Computed values

Fe1 Sb2 Zr6 (P-62m, #189) by MACE-MPA-0 (machine-learned potential) => volume per atom 21.2 Å^3/atom
Al1 F6 In1 Sr1 (P312, #149) by PET-MAD-S 1.6 (machine-learned potential) => volume per atom 17.7 Å^3/atom
Hf3 Pt1 Se8 (P1, #1), -3% (001) biaxial strain by r²SCAN+D3(BJ) => volume per atom 23.4 Å^3/atom
Nb1 S1 Te1 (Cm, #8), at 1.5 gigapascals by rVV10 => volume per atom 23.5 Å^3/atom
CaLu2O4 (Fd-3m) by r2SCAN meta-GGA => volume per atom 15.1 Å^3/atom; vs experimental value: CaLu2O4 (Pnma): volume 13.29 Å³/atom (diffraction)
Ni1 Ru7 (Fm-3m, #225) by SCAN+rVV10 => volume per atom 13.0 Å^3/atom
Al1 In3 Sb4 (Fmm2, #42) by PET-OMat-S (machine-learned potential) => volume per atom 34.8 Å^3/atom
Rh2O3(II)-type iron sesquioxide, -1.5% (100) biaxial strain by rigid-ion Morse (force field) => volume per atom 9.1 Å^3/atom; vs experimental value: unstrained Fe2O3 (R-3c): volume 10.06 Å³/atom (diffraction)